SnPtS4 (P2/m), sheet, 1 layer
functional: HSE06
theoretical band gap: 2.2 eV

AlGa3N4 (Cm), (010) surface, 6.3 Å film
functional: HSEsol
electron affinity: 3.4 eV

SnGe₂O₆ (C2, monoclinic)
functional: PBE
bulk modulus: 29 GPa

NbTi₅C₃N₃ (Cm, monoclinic), Se at the N position (next to 2 Nb and 4 Ti), 16.7% Se
functional: r²SCAN
density of states within about 0.4 eV of the Fermi level: 0.325 states/eV per atom

VBiN₂F₂ (Cmmm, orthorhombic)
functional: PBE
net magnetic moment: 0.2 μB per atom

AlInPSb (R3m, rhombohedral)
functional: PBE
remark: doubtful: the gap is so narrow that the bands may be crossed or inverted
theoretical band gap: 0.0 eV

NiHfSi₂ (Pmn2₁, orthorhombic)
functional: PBE
remark: doubtful: it includes the strain energy of another functional's geometry
formation energy: -0.6 eV per atom

YInB2N4 (Cm), (010) surface, 7.2 Å film
functional: PBEsol
electron affinity: 3.1 eV

HfO₂ (P4₂/nmc, tetragonal)
functional: HSE06@PBE
theoretical band gap: 6.4 eV
observed: HfO2 (monoclinic, P21/c): band gap = 6.0 eV (approximate)

NbLaBa₂O₆ (C2/m, monoclinic), (010) surface, 6.1 Å film
functional: PBE
mean distance to the nearest neighbour: 2.146 Å
distance between the film's outermost nuclei: 4.993 Å
shortest distance between two atoms: 1.842 Å

fcc Li
functional: PBE
bulk modulus: 14 GPa
observed: Li (phase not stated): bulk modulus = 11.6 GPa (measurement temperature between 1 and 300 K)

Al₄P₃N, two-dimensional crystal
functional: RPBE
remark: doubtful: the cell and its end members may not have kept one structure
energy of mixing from AlN and AlP as such sheets: 106.9 meV/atom

MoTaSe₄, Cl at the Se position (next to 1 Mo and 2 Ta) in a sheet, 1 in 24
functional: optB88-vdW
remark: doubtful
work function: 5.6 eV

ordered Mg₀.₂Cd₀.₈Se (I-4m2, tetragonal)
functional: PBEsol
lowest optical phonon at the zone centre (negative if imaginary): 31.29 cm⁻¹

ordered Zr₀.₅Ti₀.₅Ge (Pmma, orthorhombic)
functional: PBE
density of states within about 0.4 eV of the Fermi level: 0.547 states/eV per atom

Al2TeSe (R3m), sheet, 4 layers
functional: PBE+D3(BJ)
remark: doubtful
ionization potential: 4.7 eV

ordered Sr₀.₅Ca₀.₅H₂, film, in (010) orientation,, about 14 Å thick (on the ordered crystal's own axes), with Br for the outermost H
functional: HSE06
electron affinity: 2.2 eV

ordered Ge₀.₈Si₀.₂ (C2/m, monoclinic), (001) surface, 8.5 Å film, hydrogen-capped
functional: HSE06@PBE
theoretical smallest direct gap: 2.178 eV
observed: Ge0.8Si0.2 (hexagonal (lonsdaleite, 2H) random alloy, P63/mmc): band gap = 0.57 eV (nanostructure, 4 K, photoluminescence)

CuPd₃ (I4/mmm, tetragonal), (100) surface, 3.8 Å film
functional: PBEsol
work function: 5.2 eV

CuPt-ordered InAlP2 (R3m), (11-20) surface, 8.1 Å film
functional: PBE
ionization potential: 5.5 eV

3R-TaSe₂, two-dimensional crystal, 1 layer
functional: PBE+D3(BJ)
mean distance to the nearest neighbour: 2.602 Å
height between the outermost atoms: 3.364 Å
lattice constant a: 3.438 Å

zincblende AlP (F-43m, cubic)
functional: PBE
volume: 21 Å³ per atom

Al₄PbSnO₈ (Pm, monoclinic)
functional: PBEsol
energy of mixing from PbAl2O4 and SnAl2O4 in the Ama2 structure: -1.532 meV/atom

Li₄Ag₃NaS₄ (P-43m, cubic)
functional: PBE
mean electron effective mass: 0.20 electron masses

PdNi2 (I4/mmm), (101) surface, 12.9 Å film
functional: PBE
surface energy: 1.8 J/m²

CSi3 (P3m1), (11-20) surface, 6.8 Å film
functional: PBE
ionization potential: 4.7 eV

Hf2SSeTe2 (P3m1), neutral F interstitial, 24-atom cell
functional: PBE+D3(BJ)
largest shift of a host atom: 0.405 Å

K2NiF4-type SnBa₂O₄, (001) surface, 19.9 Å film
functional: PBEsol
electron affinity: 1.3 eV

ordered CdSe₀.₅S₀.₅ (P-4m2, tetragonal)
functional: PBE
shear modulus (Hill average): 16.25 GPa
Young's modulus (Hill average): 43.93 GPa
energy of mixing from CdS and CdSe in the F-43m structure: 6.045 meV/atom

WMoSeTe3 (P3m1)
functional: HSE06@PBE
theoretical widest gap near the Fermi level: 1.108 eV
theoretical gap between filled and empty levels: 1.108 eV

w-BN (P6₃mc, hexagonal)
functional: PBEsol
lattice constant a: 2.542 Å
lattice constant c: 4.205 Å
density: 3.503 g/cm³
mean distance to the nearest neighbour: 1.560 Å
mean distance from B to its 4 nearest neighbours: 1.563 Å
observed: a = 2.55, c = 4.215 Å (wurtzite (B4), X-ray powder diffraction), density = 3.49 g/cm³ (wurtzite, 296 K)

Si (P-3m1, trigonal), neutral interstitial Si, 36-atom cell
functional: PBE
largest shift of a host atom: 0.086 Å